First-principles data

At the HSE06 level, Sr₂MgAl₃ in Cm, monoclinic shows a cell volume per atom of 27 Å^3/atom. When Sr2MgAl3 (P63/mmc) is measured, the volume is 29.69 Å³/atom (293 K, diffraction).
At the r²SCAN level, MnIrPtAu in Pmmm shows a lattice parameter a of 3.867 Å, a lattice parameter b of 3.956 Å, a c of 3.965 Å, a ρ of 17.50 g cm⁻³ and a ⟨d_NN⟩ of 2.766 Å.
At the PBEsol level, RbPtO6Cl in P312 (+0.5% uniaxial strain along [0001]) shows a computed E_g^dir of 1.723 eV.
According to PBEsol, β-TeO₃ (-2% isotropic strain within the (0001) plane) (remark: without LO-TO splitting) has a highest-frequency Γ mode without LO–TO splitting of 801 cm-1.